formula & symmetry & method & remark & result & expt. \\
\hline
Mn6NbV & P4/mmm & DFT-r2SCAN & - & density 6.66 g/cc; E_hull (compound itself excluded from the hull) 54 meV/atom; cohesive energy (E_coh) 3.83 eV/atom; N(EF) 0.80 per eV per atom & - \\
Au2CrO6Pt & Pn-3 & r²SCAN+U & - & cell volume per atom 11 Å³/atom & - \\
Al4F22H8N2Rb3Ta & P1 & GW (G₀W₀@r²SCAN) & - & calculated energy gap 9.9 eV & - \\
CaLi2NiS3 & R3m & DFT-r2SCAN & the magnetic order is undecided & largest site-resolved magnetic moment 1.49 μB; spontaneous magnetization 0.20 T; energy change from FM to the most stable non-FM ordering 0.0 meV per magnetic atom & - \\
Zr4TaB2 & Pm & DFT-r2SCAN & - & cell volume per atom 17 Å³/atom & - \\
FeNb2 & P42/mnm & DFT-r2SCAN & - & bulk elastic modulus 169 GPa & - \\
Ba2Bi2OSe4 & C2/m & DFT-r2SCAN & - & total magnetic moment per atom 0.0 Bohr magnetons per atom & - \\
CrFO4SiV & C2/c & a test of r²SCAN's magnetic order (no splitting calculated) & not an altermagnet & average altermagnetic spin splitting (HSE06) 0.000 eV & - \\
Pd3S2 & R32 & DFT-r2SCAN & - & total magnetic moment per atom 0.0 Bohr magnetons per atom & - \\
Cr2Si & Pnma & DFT-r2SCAN & - & calculated energy gap 0.0 eV & - \\
Mn2Te5Y2 & C2/m & r²SCAN+rVV10 & - & largest site-resolved magnetic moment 4.43 μB; spontaneous magnetization 0.00 T; energy change from FM to the most stable non-FM ordering -65 meV per magnetic atom & - \\
ilmenite NaSbO3 & R-3 & DD-RSH-CAM with spin-orbit coupling & - & calculated Eg^dir − Eg (DD-RSH-CAM) 0.11 eV & - \\
(001)-oriented La2ScSi surface & I4/mmm & DFT-r2SCAN & - & surface formation energy 0.6 J/m² & - \\
Ti6Cr6Ge3SiSb2 & P31m & DFT-r2SCAN & - & density 6.32 g/cc; E_hull (compound itself excluded from the hull) 55 meV/atom; cohesive energy (E_coh) 4.32 eV/atom; N(EF) 0.33 per eV per atom & - \\
LaCoO3 & P21/m & r²SCAN+U & - & formation energy from the elements -2.5 eV/atom & LaCoO3 (R-3c): formation enthalpy -1232 kJ/mol (powder, 298.15 K, acid solution calorimetry) \\
SbTe3 & R-3m & r²SCAN+rVV10 & - & formation energy from the elements 0.0 eV/atom & - \\
Ta3WZr2 & R-3m & DFT-r2SCAN & - & bulk elastic modulus 171 GPa & - \\
Cu2O3Zr & P-1 & DFT-r2SCAN & - & density 6.45 g/cc; E_hull (compound itself excluded from the hull) 99 meV/atom; cohesive energy (E_coh) 5.70 eV/atom; N(EF) 0.15 per eV per atom & - \\
B3Ti7 & P21/m & DFT-r2SCAN & - & cell volume per atom 13 Å³/atom & - \\
tetragonal O2Zr & - & DFT-r2SCAN & - & cell volume per atom 11 Å³/atom & volume 11.16 Å³/atom (diffraction) \\
B3Fe5Mn & Cmcm & DFT-r2SCAN & - & cell volume per atom 9 Å³/atom & - \\
Bi3SbTe6 & C2/m & r²SCAN+rVV10 & - & density 7.28 g/cc; E_hull (compound itself excluded from the hull) -2 meV/atom; cohesive energy (E_coh) 2.78 eV/atom & - \\
AsBi3Cr & P21 & r²SCAN+rVV10 & - & density 8.92 g/cc; E_hull (compound itself excluded from the hull) 84 meV/atom; cohesive energy (E_coh) 2.97 eV/atom; N(EF) 0.28 per eV per atom & - \\
Ni3O5Si & P21/m & r²SCAN+U & - & total magnetic moment per atom 0.1 Bohr magnetons per atom & - \\